cubic MgHf$_3$N$_4$ (Pm$\bar{3}$m, cubic) was studied in DFT (r2SCAN), where its bulk modulus B equals 260 GPa. Ba2PbTiO6 (Fm-3m) was studied in r²SCAN+rVV10, where its bulk modulus B equals 156 GPa. Within DFT (r2SCAN), triclinic Tl$_4$ZrO$_4$ (P$\bar{1}$, triclinic) is found to have a bulk modulus B of 24 GPa. hexagonal CsLi$_3$Ba$_4$Sb$_3$ (P$\bar{6}$m2, hexagonal) was studied in r²SCAN+rVV10, where its bulk modulus B equals 14 GPa. Within r²SCAN+rVV10, tetragonal HgGa$_2$SnP$_4$ (I$\bar{4}$, tetragonal) is found to have a bulk modulus B of 80 GPa. hexagonal Mo$_2$Ga$_2$C (P6$_3$/mmc, hexagonal) was studied in DFT (r2SCAN), where its bulk modulus B equals 166 GPa. When it is measured, the bulk modulus is 139 GPa (synchrotron X-ray diffraction in a diamond anvil cell). Within r²SCAN+rVV10, hexagonal potassium disulfide (P$\bar{6}$2m, hexagonal) is found to have a bulk modulus B of 22 GPa. Within r²SCAN+D4, LiCdSiO3(OH) (P21) is found to have a bulk modulus B of 79 GPa. Within DFT (r2SCAN), triclinic NaCoTiO$_4$ (P$\bar{1}$, triclinic) is found to have a bulk modulus B of 89 GPa. orthorhombic tetraarsenic hexoxide (Cmcm, orthorhombic) was studied in r²SCAN+rVV10, where its bulk modulus B equals 7 GPa. When As4O6 (P21/c) is measured, the bulk modulus is 15.4 GPa (fitted together with its high-pressure forms, by compression). Within r²SCAN+U, orthorhombic CaCrO$_3$ (Pnma, orthorhombic) is found to have a bulk modulus B of 195 GPa. Experimentally, CaCrO3 (Pnma) has a bulk modulus of 189 GPa (perovskite, 298 K, high-pressure x-ray diffraction). NaScZr2N4 (R-3m) was studied in DFT (r2SCAN), where its bulk modulus B equals 152 GPa.